Simulation summary

## triclinic HgZnTe2 [P1], neutral tellurium vacancy (V_Te) (site 6 of 6), 24-atom simulation cell, with respect to the elemental phases
DFT-PBEsol results
formation energy: 1.38 eV

## CsK2InCl6 [R3], Na substituting for K (site 2 of 2), 1 in 6
DFT-r2SCAN results
calculated widest gap near the Fermi level: 4.219 eV
calculated gap between filled and empty levels: 4.219 eV

## tetragonal MgZn2SSe2 [I-4m2], phosphorus at the selenium position (P_Se), substitution level 1/10
DFT-r2SCAN results
net spin moment of the cell: 1 μB
largest spin moment on one atom: 0.394 μB

## cubic Cr3Si [Pm-3n], tantalum at the chromium position (Ta_Cr), substitution level 1/24
DFT-r2SCAN results
substitution energy: 0.37 eV

## Ba2Ag4BiAs3 [P-4m2], neutral Kr interstitial, 30-atom cell
MS-PBEl results
density of states within about 0.4 eV of the Fermi level: 0.258 states/eV per atom

## BaAcO2I [I4mm]
DFT-PBEsol results
elastic constant C44: 10.73 GPa
Poisson's ratio (Hill average): 0.273
longitudinal speed of sound in a polycrystal: 3.019 km/s
transverse speed of sound in a polycrystal: 1.687 km/s
elastic Debye temperature: 188.3 K

## orthorhombic CdZnSeTe [Pmn2_1], copper at the zinc position (Cu_Zn), substitution level 1/8
DFT-r2SCAN results
calculated widest gap near the Fermi level: 0.941 eV
calculated gap between filled and empty levels: 0.000 eV

## cubic Mg2Sc6CO [Fm-3m], zinc at the magnesium position (Zn_Mg), substitution level 1/6
r2SCAN+SOC results
density of states within about 0.4 eV of the Fermi level: 0.760 states/eV per atom

## Ti3CN2 [Cmcm], (010) surface, 12.7 Å film
N12 results
calculated band gap: 0.00 eV

## Sb4STe5, neutral antimony-on-tellurium antisite (Sb_Te) (site 2 of 3) in a sheet, cell size N_atoms = 40
DFT (LDA) results
work function: 5.10 eV

## hexagonal WMoS4 [P-6m2], tellurium at the sulfur position (Te_S) (next to 3 Mo), substitution level 1/16
HSE06+D3(BJ) results
calculated widest gap near the Fermi level: 1.179 eV
calculated gap between filled and empty levels: 1.179 eV
lab value: undoped WMoS4 (alloy, P63/mmc): band gap = 1.4 eV (photoluminescence at ambient conditions)

## monoclinic Pb4Cd3SnSe8 [Pm], neutral tin-on-lead antisite (Sn_Pb) (site 1 of 4), 32-atom simulation cell, with respect to the elemental phases
vdW-DF-cx results
remark: doubtful: it includes the strain energy of another functional's geometry
formation energy: 0.27 eV

## Sr3AuIn3Ge2 [P31m], neutral Ge vacancy, 27-atom cell, from the pure elements
DFT-HSE06 results
remark: doubtful: it includes the strain energy of another functional's geometry
formation energy: 1.01 eV

## monoclinic Sr2Pd4BiSb [C2/c]
PET-OMat-S (machine-learned potential) results
volume: 24.7 Å³/atom

## monoclinic K2SnHfSe4 [P2/m], indium at the tin position (In_Sn), substitution level 1/4
DFT-r2SCAN results
lattice constant a: 7.339 Å
lattice constant b: 4.068 Å
lattice constant c: 7.816 Å
mean distance from the doped site to its 6 nearest neighbours: 2.907 Å
change in volume per atom: -0.789 %

## tetragonal Sn3GeSi2 [I-4m2], neutral interstitial oxygen atom (O_i), cell size N_atoms = 30
DFT-HSE06 results
calculated widest gap near the Fermi level: 0.747 eV
calculated gap between filled and empty levels: 0.747 eV

## (11-20) trigonal Ni2AgAl3 surface [P3m1], t_film = 4.2 Å
DFT-r2SCAN results
work function: 4.47 eV

## monoclinic HfZr4TiN6 [Pm], neutral zirconium vacancy (V_Zr) (site 4 of 4), 24-atom simulation cell, with respect to the elemental phases
DFT-HSE06 results
remark: doubtful: it includes the strain energy of another functional's geometry
formation energy: 2.97 eV

## tetragonal Ca3Mg4La [P4/mmm], neutral magnesium vacancy (V_Mg) (next to 4 Ca and 4 La), cell size N_atoms = 32
DFT (LDA) results
density of states within about 0.4 eV of the Fermi level: 0.923 states/eV per atom

## orthorhombic Cd2HgSe2Te [Imm2], sulfur at the tellurium position (S_Te), substitution level 1/5
DFT-HSE06 results
calculated widest gap near the Fermi level: 0.803 eV
calculated gap between filled and empty levels: 0.803 eV

## (10-10) hexagonal Mg3Y3PtPd2 surface [P-62m], t_film = 6.3 Å
DFT-r2SCAN results
density of states within about 0.2 eV of the Fermi level: 0.748 states/eV per atom

## tetragonal Sr4RuFe3O12 [P4/mmm]
DFT-r2SCAN results
spin polarisation near the Fermi level: 22.02 %
largest spin moment on one atom: 3.814 μB

## (10-10) hexagonal RuAl6Si2 surface [P-62m], t_film = 17.5 Å
DFT-PBEsol results
work function: 3.88 eV

## (001) monoclinic SrY2F8 surface [C2], t_film = 5.1 Å
TM results
remark: doubtful: it includes the strain energy of another functional's geometry
surface energy: 0.72 J/m2